DFT results

1. Ag1 Br2 K1 in P-3m1, -1.5% biaxial strain in the (0001) plane: GGA-PBEsol calculated direct gap Eg,dir 2.228 eV
2. ordered Si2.75Ge0.25N4 in P1: GGA-PBEsol calculated direct gap Eg,dir 4.361 eV
3. Mg1 O3 Zn2 in P3m1, -3% biaxial strain in the (0001) plane, other dimensions held: HSE06@PBE calculated direct gap Eg,dir 3.232 eV [measured: Mg1 O3 Zn2 (alloy, P63mc): band gap = 3.99 eV (film, optical transmission)]
4. ordered AlAs0.4Sb0.6 in I-4m2, +1.5% biaxial strain in the (001) plane: HSE calculated direct gap Eg,dir 1.401 eV
5. ferroelectric LiTaO3 in R3c, +2.25% biaxial strain in the (0001) plane: r2SCAN0 calculated direct gap Eg,dir 6.289 eV [measured: unstrained LiTaO3 (R3c): smallest direct gap = 4.9 eV (298 K)]
6. perovskite KTaO3, -3.6% biaxial strain in the (001) plane, other dimensions held: SCAN calculated direct gap Eg,dir 3.317 eV [measured: unstrained KTaO3 (Pm-3m): smallest direct gap = 4.15 eV (295 K, spectroscopic ellipsometry)]
7. Ga3AlP4 in Amm2, -1% biaxial strain in the (001) plane: r2SCAN+D3(BJ) calculated direct gap Eg,dir 2.019 eV
8. Al2 La1 Lu1 O6 in P4/mmm, at 2.5 GPa: HSE06@PBE calculated direct gap Eg,dir 5.475 eV
9. In1 N1 P1 Sc1 in P3m1, +2.25% biaxial strain in the (0001) plane: GGA-PBE calculated direct gap Eg,dir 1.354 eV
10. HgCd4Te5 in I-4: vdW-DF-cx calculated direct gap Eg,dir 0.266 eV [measured: HgCd4Te5 (alloy, F-43m): band gap = 1.05 eV (300 K, optical transmission)]
11. ZnCdCl4, sheet: vdW-DF calculated direct gap Eg,dir 4.101 eV
12. zinc-blende AlP in F-43m, +3% uniaxial strain along [001]: GW (G0W0@PBE) calculated direct gap Eg,dir 3.971 eV [measured: unstrained AlP (F-43m): smallest direct gap = 3.62 eV (experimental value from Madelung's handbook)]
13. F6 Rb2 Si1 in Fm-3m: HSE06@PBE calculated direct gap Eg,dir 9.582 eV
14. AlGaSb2 in P-4m2: GGA-PBE calculated direct gap Eg,dir 0.346 eV
15. C2 O4 Pb1 in P-1: DFT-LDA calculated direct gap Eg,dir 2.655 eV
16. Hf2 N2 S1 in P6_3/mmc: HSE06@PBE calculated direct gap Eg,dir 2.965 eV